First-principles data

Task: estimate the PBEsol result for WC-type molybdenum phosphide.
Answer: lattice parameter along the a axis 3.208 Å, c-axis lattice parameter 3.174 Å, density 7.451 g/cm³ and average nearest-neighbor distance 2.439 Å
When it is measured, a = 3.23 Å (hP2) and the density is 7.2 g/cm³ (X-ray).

Task: estimate the PBEsol result for α-boron suboxide (-3% biaxial strain in the (0001) plane, other dimensions held).
Answer: calculated E<sub>g</sub> 1.95 eV

Q: What does PBE give for L12 AgPt<sub>3</sub> [Pm-3m, cubic]?
A: The Fermi-surface average of v<sub>F</sub> is 4.106 10⁵ m/s.

Task: estimate the LDA result for CaGaN [P4/nmm, tetragonal].
Answer: mean density of states in a window of roughly ±0.2 eV centred on E<sub>F</sub> 0.142 states/eV per atom

Task: estimate the r²SCAN result for L12 LaPd3 [Pm-3m].
Answer: mean density of states in a window of roughly ±0.2 eV centred on E<sub>F</sub> 0.227 states/eV per atom and Fermi-surface average of v<sub>F</sub> 7.865 10⁵ m/s

Task: estimate the SevenNet-0 (machine-learned potential) result for LaRu<sub>2</sub>Si<sub>2</sub> [I4/mmm, tetragonal].
Answer: mean atomic volume 18.0 Å³/atom

Task: estimate the PET-OMAD-S (machine-learned potential) result for PtSiTi [Pnma, orthorhombic].
Answer: bulk elastic modulus 187 GPa

Q: What does PET-OMAD-S (machine-learned potential) give for B2 cesium bromide (at 2 GPa)?
A: The longitudinal wave velocity of the polycrystalline aggregate is 2.916 km/s, the transverse wave speed c<sub>T</sub> in a polycrystalline solid is 1.633 km/s and the Debye temperature from elastic constants is 166.3 K.
Experiment gives CsBr (CsCl structure, Pm-3m) at ambient pressure a transverse speed of sound of 1.393 km/s (polycrystal, derived from elastic constants and density, VRH average). Experiment gives CsBr (CsCl type, Pm-3m) at ambient pressure a longitudinal speed of sound of 2.478 km/s (single crystal, 298 K, Hill average of single-crystal constants, ultrasonic pulse). Experiment gives CsBr (Pm-3m) at ambient pressure a Debye temperature of 144 K (calorimetric, approximate high-temperature limit).

Task: estimate the PBEsol result for titanium [Fm-3m, cubic].
Answer: C<sub>44</sub> 60.59 GPa, isotropically averaged Drude plasma energy 6.023 eV, product of resistivity and electron mean free path, averaged over directions 5.262 10⁻¹⁶ Ω m², ν<sub>H</sub> 0.355, longitudinal wave velocity of the polycrystalline aggregate 5.875 km/s and transverse wave speed c<sub>T</sub> in a polycrystalline solid 2.782 km/s
In the lab, Ti (P63/mmc) shows a plasma energy of 2.52 eV (Drude fit by eye to infrared optical constants), a longitudinal speed of sound of 6.263 km/s and a transverse speed of sound of 3.12 km/s (commercially pure). In the lab, Ti (α (hcp), P63/mmc) shows a Poisson's ratio of 0.33 (293 K).

Task: estimate the PBE result for CuMo [P4/mmm, tetragonal].
Answer: lowest Γ-point phonon frequency excluding acoustic modes (imaginary reported as negative) 160.2 cm-1

Q: What does PBEsol+SOC give for CuIr [P-6m2, hexagonal]?
A: The mean atomic volume is 13.1 Å³/atom.

Task: estimate the PBE result for antifluorite potassium selenide (at 4 GPa).
Answer: mean atomic volume 32.7 Å³/atom
Experiment gives K2Se (Fm-3m) at ambient pressure a volume of 37.69 Å³/atom (diffraction).

Task: estimate the PBEsol result for AsCNaO [R3m, rhombohedral] (remark: without LO-TO splitting).
Answer: highest phonon wavenumber at q = 0 (without LO–TO splitting) 1874 cm-1

Task: estimate the rSCAN result for rock-salt BaTe [Fm-3m] (+1.5% uniaxial strain along [110]).
Answer: mean atomic volume 44.6 Å³/atom
Experimentally, unstrained BaTe (Fm-3m) has a volume of 42.62 Å³/atom (diffraction).

Task: estimate the PBEsol result for ordered Ga<sub>0.25</sub>In<sub>0.75</sub>N [R-3m, rhombohedral] (remark: without LO-TO splitting).
Answer: highest phonon wavenumber at q = 0 (without LO–TO splitting) 561 cm-1

Task: estimate the PBE0 result for AlAs<sub>3</sub>Ga<sub>2</sub> [I-4m2, tetragonal] (+1.5% uniaxial strain along [100]).
Answer: calculated E<sub>g</sub> 2.15 eV

Task: estimate the PBEsol result for lanthanum oxyselenide [P-3m1, trigonal] (+1.5% uniaxial strain along [0001]).
Answer: average transverse strain -0.423 %

Task: estimate the PBEsol result for fluorite-type cobalt disilicide [Fm-3m, cubic] (-3% uniaxial strain along [001], other dimensions held).
Answer: average nearest-neighbor distance 2.277 Å, shortest Si–neighbor distance in the first coordination shell 2.277 Å and longest Si–neighbour distance in the first coordination sphere 2.277 Å

Task: estimate the LDA result for AlB2-type niobium diboride.
Answer: mean density of states in a window of roughly ±0.2 eV centred on E<sub>F</sub> 0.333 states/eV per atom and Fermi-surface average of v<sub>F</sub> 8.296 10⁵ m/s

Q: What does PBE+D3(BJ) give for PbSb2O6-type SrSb2O6 [P-31m]?
A: The hole effective mass (harmonic mean over directions) is 3.668 m₀.

Q: What does r²SCAN+SOC give for GeIrRuSi [P4mm, tetragonal]?
A: The enthalpy of formation is -0.26 eV atom⁻¹.

Task: estimate the r²SCAN result for NiP<sub>4</sub>Si<sub>3</sub> [I-42m, tetragonal] (-1% biaxial strain in the (001) plane).
Answer: ε<sub>zz</sub> (z normal to the (001) plane) 0.868 %

Task: estimate the WC result for IrRhCu2 [P3m1].
Answer: calculated E<sub>g</sub> 0.00 eV

Q: What does PBEsol give for Ti3NbN4 [P4/mmm]?
A: The enthalpy of formation is -1.73 eV atom⁻¹.